Simulation summary

1. HfPd6Ge3Si3 (space group P-6m2, no. 187): r²SCAN (remark: doubtful: it includes the strain energy of another functional's geometry) E_f -0.30 eV atom⁻¹
2. rock-salt titanium nitride, (001)-plane biaxial strain: +3.6%: GFN1-xTB (tight binding) volume per atom 9.6 Å3/atom; vs measured: unstrained TiN (Fm-3m): volume 9.49 Å³/atom (diffraction)
3. beta-silicon nitride, (0001)-plane biaxial strain: -2%: GFN1-xTB (tight binding) volume per atom 11.0 Å3/atom; vs measured: unstrained Si3N4 (P63/m): volume 10.39 Å³/atom (200 K, diffraction)
4. Ni2OTe (space group P3m1, no. 156), keeping the Mn2OTe lattice: GGA-PBEsol net magnetization 0.41 μB/atom
5. P4Te3 (space group R-3m): r2SCAN+rVV10 (remark: doubtful) electronic density of states near the Fermi level (within about 0.2 eV) 0.146 states/eV per atom
6. HfSnS4 (space group P-3m1, no. 164): PBE+D3(BJ) bulk modulus B0 37 GPa
7. GeSnO3 (space group Amm2, no. 38): GGA-PBEsol volume per atom 13.2 Å3/atom
8. SmPd2Ga2 (space group I4/mmm, no. 139), (110)-plane biaxial strain: -2%: LDA (VWN) net magnetization 1.19 μB/atom
9. LaBiAl2O6 (space group I-42m), -1.5% uniaxial strain along [001]: LAK (remark: doubtful) orientationally averaged effective hole mass (harmonic average) 1.615 m0
10. ScAlN2 (space group Cm), +1.5% uniaxial strain along [001]: GGA-PBE (remark: doubtful) orientationally averaged effective hole mass (harmonic average) 2.357 m0
11. 4H-gallium selenide: r2SCAN+D3(BJ) a-axis lattice constant 3.755 angstrom, length of lattice vector c 32.07 angstrom, crystal density 5.045 g/cm³, mean nearest-neighbour distance 2.444 angstrom, minimum first-shell distance around Se 2.456 angstrom, maximum first-shell Se–neighbour separation r_max 2.457 angstrom; vs measured: a = 3.755, c = 31.99 Å (δ, single crystal, X-ray diffraction); GaSe (phase not stated): density 5.03 g/cm³ (298 K)
12. BaCu2S2 (space group I4/mmm, no. 139), uniaxial [100] strain of -1%: GGA-PBEsol strain energy 0.764 meV/atom, axial stress under uniaxial loading (tensile positive) -1.248 GPa
13. indium antimonide (space group P4/nmm, no. 129): rev-vdW-DF2 volume per atom 27.6 Å3/atom; vs measured: InSb (F-43m): volume 33.85 Å³/atom (diffraction)
14. Ag2PbPBr (space group Cmmm, no. 65): PET-OMAD-S (machine-learned potential) E_f 0.09 eV atom⁻¹
15. NiRu (space group P4/mmm, no. 123): RPBE (remark: doubtful: it includes the strain energy of another functional's geometry) E_f 0.16 eV atom⁻¹
16. SnGeTe2, sheet: GGA-PBEsol a-axis lattice constant 4.318 angstrom, lattice constant b 4.415 angstrom, mean nearest-neighbour distance 2.793 angstrom, thickness excluding van der Waals radii 3.051 angstrom
17. Ruddlesden-Popper Ba2SnO4 (space group I4/mmm), +3% biaxial strain in the (110) plane: GGA-PBE calculated smallest direct gap 2.764 eV
18. CsRbPbBrI5 (space group Imm2, no. 44): PBE+SOC (remark: doubtful) electronic density of states near the Fermi level (within about 0.2 eV) 0.338 states/eV per atom
19. Si7C3 (space group R3m, no. 160), (0001)-plane biaxial strain: -0.75%: PET-OMAD-S (machine-learned potential) strain energy 0.691 meV/atom, mean biaxial stress (tension positive) -1.050 GPa
20. tungsten disulfide, 2D form, under an in-plane biaxial strain of -1%: GGA-PBEsol (remark: without LO-TO splitting) top zone-centre optical mode 443 1/cm
21. Ag3In3Pb2 (space group Pmm2, no. 25), at a pressure of 4 GPa: GGA-PBE volume per atom 23.3 Å3/atom
22. cesium manganese iodide (space group P6_3/mmc, no. 194): DFT-LDA calculated energy band gap 1.15 eV
23. Sn3MgO4 (space group Amm2, no. 38), (001)-plane biaxial strain: -0.8%: PBE+D3(BJ) a-axis lattice constant 3.875 angstrom, lattice constant b 7.487 angstrom, length of lattice vector c 9.456 angstrom, crystal density 5.381 g/cm³, mean nearest-neighbour distance 2.103 angstrom, minimum first-shell distance around O 1.991 angstrom
24. wurtzite InAs (space group P63mc), at 3 GPa: GGA-PBE a-axis lattice constant 4.288 angstrom, length of lattice vector c 7.051 angstrom, crystal density 5.613 g/cm³, mean nearest-neighbour distance 2.630 angstrom, minimum first-shell distance around As 2.630 angstrom, maximum first-shell As–neighbour separation r_max 2.638 angstrom; vs measured: InAs (F-43m) at ambient pressure: density 5.66 g/cm³ (300 K); InAs (wurtzite, P63mc) at ambient pressure: a = 4.274 Å
25. LaFe3O6 (space group P3m1, no. 156): r²SCAN (remark: not the ground state) net magnetization 1.50 μB/atom
26. SnZrBi2Br2, sheet: GGA-PBE mean nearest-neighbour distance 2.918 angstrom, thickness excluding van der Waals radii 4.021 angstrom, a-axis lattice constant 3.499 angstrom, lattice constant b 7.840 angstrom, ⟨dNN⟩ (Sn site, 8-fold coordination) 3.213 angstrom
27. In3AlP2As2 (space group Pmm2, no. 25): HSE06@PBE calculated energy band gap 1.00 eV
28. AlAg (space group R-3m, no. 166), keeping the AlCu lattice: GGA-PBEsol electronic density of states near the Fermi level (within about 0.2 eV) 0.304 states/eV per atom, mean Fermi speed 8.467 10⁵ m/s, ħω_p (directional average) 7.632 eV, intraband plasma frequency ωp (E ∥ ab) 7.915 eV, free-carrier plasma energy in the c direction 7.032 eV, ρ0λ averaged over transport directions 8.681 10⁻¹⁶ Ω m²
29. PtAgCuAl (space group Pmmm, no. 47): SevenNet-l3i5 (machine-learned potential) volume per atom 14.8 Å3/atom
30. CdHg5S6 (space group Pm, no. 6): PET-OMat-S (machine-learned potential) lowest optical-branch frequency at the BZ center (negative for an imaginary mode) 24.96 1/cm
31. ZrSiC2 (space group P6_3mc, no. 186): GGA-PBE E_f -0.01 eV atom⁻¹
32. CaB6 (space group Pm-3m), -0.75% uniaxial strain along [001]: MACE-MPA-0+D3(BJ) (machine-learned potential) strain energy 0.606 meV/atom, axial stress under uniaxial loading (tensile positive) -2.627 GPa